First-principles data

compound & space group & system & method & elastic-constant Debye temperature T$_{D}$ [K] & experiment \\
\hline
cubic GaSb & - & under biaxial strain of -0.75% in the (110) plane & PBEsol & 256.4 & unstrained GaSb (F-43m): Debye temperature 265 K \\
hexagonal Mo$_{2}$CSi & P-6m2 & - & r²SCAN & 638.2 & - \\
AlB2-type ScB2 & P6/mmm & at 15 GPa & PBEsol & 1196 & ScB2 (AlB2 type, P6/mmm) at ambient pressure: Debye temperature 790 K (calorimetric, corrected value from low-temperature heat capacity) \\
TaWVRu & F-43m & - & r²SCAN & 374.9 & - \\
hexagonal AlAg & P6$_{3}$/mmc & - & PBEsol & 280.5 & - \\
hexagonal Mo$_{2}$AsP & P-6m2 & - & r²SCAN & 534.2 & - \\
Al2NP & P-4m2 & - & PBEsol & 625.7 & - \\
gamma-MoC & P-6m2 & P = 2.5 GPa & PBEsol & 827.3 & MoC (phase not stated) at ambient pressure: Debye temperature 620 K \\
rock-salt LaSe & Fm-3m & - & PBE & 245.1 & Debye temperature 231 K (NaCl type, calorimetric, from specific heat at helium temperatures) \\
fcc Ir & - & - & PBEsol & 449.9 & Debye temperature 420 K (calorimetric, fit of specific heat) \\
rhombohedral InScN$_{2}$ & R-3m & - & PBE & 570.3 & - \\
tetragonal VTiB$_{2}$ & P4/mmm & - & PBEsol & 763.5 & - \\
trigonal AlMoN$_{2}$ & P3m1 & - & PBEsol & 558.4 & - \\
hexagonal NbAs & P6$_{3}$/mmc & - & PBEsol & 361.8 & NbAs (Weyl semimetal phase, I41md): Debye temperature 450 K (single crystal, calorimetric, thermal relaxation calorimetry) \\
tetragonal NbHfC$_{2}$ & P4/nmm & superlattice period 2 + 2 & PBEsol & 640.7 & - \\
Cu3Au-type Ir$_{3}$Zr & - & - & r²SCAN & 403.3 & - \\
tetragonal GaAl$_{3}$N$_{4}$ & P-4m2 & - & PBEsol & 805.3 & - \\
cubic PbCd$_{3}$ & Pm-3m & - & PBEsol & 119.0 & - \\
tetragonal TaAs$_{2}$ & I4/mmm & - & PBEsol & 373.5 & - \\
cubic Mg$_{3}$CaO$_{4}$ & Pm-3m & - & PET-OMAD-S (machine-learned potential) & 832.8 & - \\
Ti2CuAl & P4/mmm & - & r²SCAN & 457.6 & - \\
ZrNbSi & P3m1 & - & PBEsol & 296.1 & - \\
rhombohedral Al$_{2}$GaScN$_{4}$ & R3m & - & PBEsol & 880.4 & - \\
hexagonal SiC & P-6m2 & - & PBEsol & 1064 & SiC (3C, F-43m): Debye temperature 1200 K (300 K) \\